Crystal & Symmetry & System & Theory & Result & measured \\
\hline
Cd5Hg3S8 & P3m1 & - & PBEsol+SOC & theoretical minimum direct band gap 0.186 eV & - \\
InAlS2 & C2/c & - & SCAN & theoretical minimum direct band gap 1.176 eV & - \\
RbInAsH & P3m1 & - & GW (G₀W₀@HSE06) & theoretical minimum direct band gap 1.786 eV & - \\
powellite (CaMoO4) & - & biaxial ε_∥ = -2%, (001) plane & RS-DDH & theoretical minimum direct band gap 5.777 eV & unstrained CaMoO4 (tetragonal scheelite, I41/a): band gap = 4.5 eV (single crystal, optical absorption) \\
InGa2As3 & C2/m & on the lattice of InGa2P3 & HISS & theoretical minimum direct band gap 1.181 eV & - \\
Rb2LaScS4 & P-3m1 & keeping the Rb2YScS4 lattice & HISS & theoretical minimum direct band gap 3.619 eV & - \\
Sc3In3Al2N8 & P2/m & [010] axis strained uniaxially by -1% & SG4 & theoretical minimum direct band gap 2.161 eV & - \\
TlCu3O2 & P2 & - & r2SCANh & theoretical minimum direct band gap 0.818 eV & - \\
Ca6ZrSe8 & Fm-3m & -2.25% (001) biaxial strain, out-of-plane dimension fixed & DD-r2SCANH & theoretical minimum direct band gap 3.014 eV & - \\
HfZr4Se10 & P-3m1 & [11-20] axis strained uniaxially by +1% & rVV10 & theoretical minimum direct band gap 0.876 eV & - \\
K2HfTeO6 & Fm-3m & [001] axis strained uniaxially by +2.4% & HSE06 hybrid DFT & theoretical minimum direct band gap 4.186 eV & - \\
Mg3BN3 & P63/mmc & +1.6% biaxial strain in the (10-10) plane & DFT (PBEsol) & theoretical minimum direct band gap 1.303 eV & - \\
MoTe2 & P-6m2 & - & r2SCAN+rVV10 & theoretical minimum direct band gap 1.152 eV & MoTe2 (P63/mmc): smallest direct gap = 1.06 eV (spectroscopic ellipsometry) \\
In2GaP3 & I-4m2 & at 4 GPa & PBEsol0 & theoretical minimum direct band gap 2.460 eV & - \\
Sr2MgS3 & P-3m1 & - & GLLB-SC & theoretical minimum direct band gap 5.443 eV & - \\
MgSeO4 & Cmcm & keeping the MgMoO4 lattice & HSE06 hybrid DFT & theoretical minimum direct band gap 5.041 eV & - \\
In2Ga3AlAs6 & P-4m2 & - & SG4 & theoretical minimum direct band gap 0.240 eV & - \\
cinnabar-type HgSe & P3221 & +3% (11-20) biaxial strain, out-of-plane dimension fixed & DD-r2SCANH & theoretical minimum direct band gap 1.923 eV & unstrained HgSe (F-43m): band gap = 0.0 eV (zero-gap material) \\
Zn4SSe3 & Cm & biaxial ε_∥ = -0.5%, (001) plane & B1WC & theoretical minimum direct band gap 2.384 eV & - \\
BaSrMgTe3 & Cmcm & keeping the BaCaMgTe3 lattice & HSE06 hybrid DFT & theoretical minimum direct band gap 2.291 eV & - \\
CsKH2S2 & Pm & biaxial ε_∥ = -1%, (100) plane & HISS & theoretical minimum direct band gap 4.633 eV & - \\
Sr2CdO2ClBr & I4mm & - & PBEsol+U & theoretical minimum direct band gap 2.870 eV & - \\
Ga2Al3P4As & Imm2 & - & HISS & theoretical minimum direct band gap 2.583 eV & - \\
La3YS6 & P3m1 & - & DD-PBE0 & theoretical minimum direct band gap 3.255 eV & - \\
TiNH & F-43m & on the lattice of ZrNH & HSE06 hybrid DFT & theoretical minimum direct band gap 1.391 eV & - \\
wurtz-kesterite Ag2ZnSiS4 & - & - & HSE06 hybrid DFT & theoretical minimum direct band gap 3.067 eV & band gap = 3.28 eV (monoclinic, direct) \\
Ba2AuP & R-3m & - & DD-RSH-CAM & theoretical minimum direct band gap 1.229 eV & - \\
Ba2ScO3F & P4/nmm & - & HSE06 hybrid DFT & theoretical minimum direct band gap 5.250 eV; reciprocal of the direction-averaged inverse hole effective mass 2.007 m_e; VRH shear modulus G 44.11 GPa; isotropic Young's modulus in the Voigt–Reuss–Hill (VRH) scheme 113.7 GPa; elastic stiffness coefficient c11 161.3 GPa; elastic stiffness coefficient c12 64.77 GPa & - \\
CsRbV2N4 & F-43m & [110] axis strained uniaxially by +1% & HSE06 hybrid DFT & theoretical minimum direct band gap 1.288 eV; strain energy 0.726 meV atom⁻¹; σ (uniaxial, tension positive) 1.339 GPa & - \\
Cd2Zn3Se3Te2 & R3m & +1% (11-20) biaxial strain, out-of-plane dimension fixed & HSE06 hybrid DFT & theoretical minimum direct band gap 0.847 eV; strain energy 2.047 meV atom⁻¹; direction-averaged in-plane stress σ_ip (positive for tension) 1.147 GPa & - \\
Mg2CdZnO4 & Pmmm & - & QSGW & theoretical minimum direct band gap 3.960 eV & - \\
B2CSe & I-42d & at 5 gigapascals & SCAN0 & theoretical minimum direct band gap 2.419 eV & - \\